r2SCAN predicts that SiO2 (C2/m) has a bulk modulus of 105 GPa. In experiments on SiO2 (rutile type, P42/mnm), the bulk modulus is 313 GPa (single crystal, single-crystal XRD compression). r2SCAN gives TiAl$_{2}$Sr$_{2}$O$_{7}$ (P$\bar{4}$2$_{1}$m, #113) a bulk modulus of 96 GPa. r2SCAN+U gives PdNiO$_{3}$ (R$\bar{3}$, #148) a bulk modulus of 200 GPa. r2SCAN predicts that corundum-type thulium(III) sulfide has a bulk modulus of 82 GPa. r2SCAN+U predicts that MnBe$_{4}$O$_{5}$ (P2$_{1}$, #4) has a bulk modulus of 194 GPa. r2SCAN gives D022 Pt$_{3}$Ta a bulk modulus of 288 GPa. r2SCAN+U predicts that Ti$_{3}$SiO$_{8}$ (P2$_{1}$/m, #11) has a bulk modulus of 160 GPa. r2SCAN gives corundum-type titanium(III) oxide (R$\bar{3}$c, #167) a bulk modulus of 231 GPa. In experiments on it, the bulk modulus is 207.6 GPa (adiabatic). r2SCAN+rVV10 predicts that CoCs$_{2}$Br$_{4}$ (Pnma, #62) has a bulk modulus of 15 GPa. r2SCAN gives ScIrH3 (P-3m1) a bulk modulus of 95 GPa. r2SCAN predicts that Be$_{6}$FeCr$_{2}$Nb$_{4}$ (R$\bar{3}$m, #166) has a bulk modulus of 136 GPa. r2SCAN gives Al$_{2}$CaC$_{2}$ (P$\bar{3}$m1, #164) a bulk modulus of 132 GPa. r2SCAN predicts that ZrSc$_{3}$Mg$_{2}$ON$_{5}$ (Pm, #6) has a bulk modulus of 192 GPa. r2SCAN+U predicts that TiMn$_{2}$O$_{6}$ (P2$_{1}$, #4) has a bulk modulus of 198 GPa. r2SCAN gives VCo3Be2 (P-3m1) a bulk modulus of 197 GPa. r2SCAN+rVV10 predicts that Y2Zr2O2N2I3F (Pmmn) has a bulk modulus of 46 GPa.